{"compound": "tetragonal BaSrTiO4", "space_group": "I4mm", "method": "HSE06", "calculated band gap [eV]": 3.41}
{"compound": "nickel monogermanide (NiGe)", "system": "(100) slab, thickness ≈ 8 Å, Si substituted for the outermost Ge", "method": "rVV10", "calculated band gap [eV]": 0.00}
{"compound": "ScFeCl6", "space_group": "R3", "method": "LAK", "calculated band gap [eV]": 1.81}
{"compound": "CuPt-ordered In2AsSb", "space_group": "R3m", "method": "revPBE", "calculated band gap [eV]": 0.00, "experiment": "InAs0.50Sb0.50 (alloy, zinc blende, F-43m): band gap 0.11 eV (film, 5 K, magneto-infrared transmission)"}